With r2SCAN meta-GGA, we obtain for vacancy-ordered double perovskite Cs2SnCl6 (Fm-3m) an effective mass of electrons of 0.60 m0.

With PBE+D3(BJ), we obtain for a nanosheet of Bi3SbTe6 (-3% biaxial strain in its plane) an effective mass of electrons of 0.11 m0.

In experiments on unstrained Fe0.333Co0.333Ni0.333 (alloy, Fm-3m), the saturation moment per atom is 1.702 μB (5 K, SQUID magnetometry). With GGA-PBE, we obtain for FeCoNi (P3m1) (+3% uniaxial strain along [0001]) a magnetization M of 1.59 Bohr magnetons per atom.

Calculations on ordered Ba0.8Ca0.2O (I4/mmm) (-1.6% biaxial strain in the (100) plane) with PET-OMat-S+D3(BJ) (machine-learned potential) yield a strain energy of 4.184 meV/atom and an average in-plane stress (σxx + σyy)/2 (tensile > 0) of -2.111 GPa.

With PBE+D3(BJ), we obtain for Al4C2Sn (R3m) a V/N of 15.2 Å^3/atom.

When unstrained Ta2O5 (Pmmm) is measured, the volume is 12.73 Å³/atom (diffraction). Calculations on Ta2O5 (ditantalum pentoxide) (Cmmm) (-2% uniaxial strain along [010]) with DFT-LDA yield a V/N of 13.3 Å^3/atom.

With GGA-PBEsol, we obtain for VP2 (vanadium diphosphide) (C2/m) (remark: doubtful) a DOS near EF (about ±0.2 eV) of 0.169 states/eV per atom.

Experiment gives W (Im-3m) a shear modulus of 161 GPa (polycrystal, 293 K), a Young's modulus of 411 GPa (fiber), a C11 of 515 GPa (single crystal) and a C12 of 205 GPa (single crystal, 293 K). Calculations on α-wolfram with r2SCAN meta-GGA yield a DOS near EF (about ±0.2 eV) of 0.391 states/eV per atom, a ⟨vF⟩ of 8.431 10⁵ m/s, a shear modulus (VRH average) of 159.9 GPa, a Young's modulus E in the Hill approximation of 411.3 GPa, an elastic stiffness constant C11 of 551.0 GPa and an elastic stiffness constant C12 of 205.1 GPa.

Calculations on La2Ti2O7 (Cmc21) with rev-vdW-DF2 yield an effective mass of electrons of 1.60 m0.

Calculations on Ba2AgSb (Fm-3m) with PET-OMat-S (machine-learned potential) (remark: without LO-TO splitting) yield a highest phonon wavenumber at q = 0 (without LO–TO splitting) of 86 1/cm.

Experimentally, Mn3PtN (Pm-3m) has a volume of 12.53 Å³/atom (diffraction). Calculations on Mn3PtN (R-3m) with GGA-PBEsol yield a V/N of 11.0 Å^3/atom.

When unstrained Li2CuO2 (Immm) is measured, the volume is 9.62 Å³/atom (diffraction). With SevenNet-0 (machine-learned potential), we obtain for Li2CuO2 (dilithium cuprate) (C2/c) (-1.5% uniaxial strain along [100]) a V/N of 10.7 Å^3/atom.

Calculations on Al3N2P (P3m1) with DFT-LDA yield a DOS near EF (about ±0.2 eV) of 0.130 states/eV per atom.

Calculations on HfPtS4 (P2/m) (-4.5% uniaxial strain along [001]) with GW (G₀W₀@PBE) yield a calculated smallest valence-to-conduction band gap at the same k-point of 1.549 eV.

With MACE-MPA-0 (machine-learned potential), we obtain for Mg2SiGeN4 (Pc) a V/N of 11.5 Å^3/atom.

In the lab, Ga0.5Al0.5N (alloy, P63mc) shows an electronic permittivity of 4.4 (film, in the basal plane, infrared ellipsometry). Calculations on ordered Ga0.5Al0.5N (P3m1) with GGA-PBE yield a wavenumber of the lowest-lying optical phonon at the Brillouin zone centre (negative if imaginary) of 182.8 1/cm, an average electronic part of the relative permittivity of 5.158, a zero-frequency electronic refractive index (directional average) of 2.271 and an extraordinary minus ordinary refractive index of 0.038.

With GGA-PBE, we obtain for a nanosheet of ZrTiSn2S8 (+1.5% biaxial strain in its plane) an IP of 6.59 eV.

Calculations on Pb5GeSi2 (Cm) with r2SCAN+D3(BJ) (remark: doubtful: it includes the strain energy of another functional's geometry) yield an E_form of 0.34 eV/atom.

Calculations on Sc2PbSnO6 (Pmm2) with GGA-PBEsol yield a unit cell dimension a of 3.521 Å, a unit cell dimension b of 7.515 Å, a length of lattice vector c of 5.953 Å, a density of 5.395 g/cm^3 and a mean nearest-neighbor separation of 2.063 Å.

Calculations on a nanosheet of WSSe (+1.5% biaxial strain in its plane) with HSE06 hybrid DFT (remark: doubtful) yield an IP of 6.18 eV.

Calculations on Cs2LiBiCl6 (P4/mmm) with PBE+D3(BJ) yield an effective mass of electrons of 0.21 m0.

When GaAs (F-43m) is measured, the highest zone-centre phonon is 267.5 cm⁻¹ (zone-centre TO phonon). With GGA-PBE, we obtain for zinc blende gallium monoarsenide (remark: without LO-TO splitting) a highest phonon wavenumber at q = 0 (without LO–TO splitting) of 253 1/cm.

Calculations on TaNb5Mo6Al4 (C2) (+2.4% biaxial strain in the (001) plane) with SevenNet-l3i5 (machine-learned potential) yield a V/N of 17.0 Å^3/atom.

With DFT-LDA, we obtain for Hg2Zn3SeTe4 (Imm2) (+3% biaxial strain in the (001) plane, other dimensions held) (remark: doubtful) a strain energy of 15.78 meV/atom.

With GGA-PBE, we obtain for Hf2ZrTiO8 (I-42m) a unit cell dimension a of 5.045 Å, a length of lattice vector c of 10.51 Å, a density of 7.745 g/cm^3, a mean nearest-neighbor separation of 1.983 Å, a minimum distance from Hf to its nearest neighbors of 2.047 Å and a longest center-to-vertex distance in the Hf coordination polyhedron of 2.047 Å.

Calculations on GaAl3As3Sb (Ima2) with GGA-PBEsol yield a calculated energy gap of 0.51 eV.

Calculations on Sn2PbSi (R3m) with LAK yield an E_form of 0.23 eV/atom.

Calculations on Fe2SnBi3O8 (Ama2) with r2SCAN meta-GGA yield a maximum local spin moment of 4.010 μ_B.

With DFT-LDA, we obtain for beta-TaRu (remark: doubtful) a ⟨vF⟩ of 3.256 10⁵ m/s.

With GGA-PBE, we obtain for TaMoGe2Si2 (Amm2) a DOS near EF (about ±0.2 eV) of 0.294 states/eV per atom.

With MACE-MPA-0 (machine-learned potential), we obtain for Cr3Si (Fm-3m) (+3% biaxial strain in the (110) plane) a strain energy of 16.04 meV/atom and an average in-plane stress (σxx + σyy)/2 (tensile > 0) of 7.102 GPa.

With GGA-PBEsol, we obtain for Th3Si2 (P4/mbm) (-2% biaxial strain in the (100) plane) a DOS near EF (about ±0.2 eV) of 0.754 states/eV per atom, a strain energy of 11.50 meV/atom and an average in-plane stress (σxx + σyy)/2 (tensile > 0) of -3.907 GPa.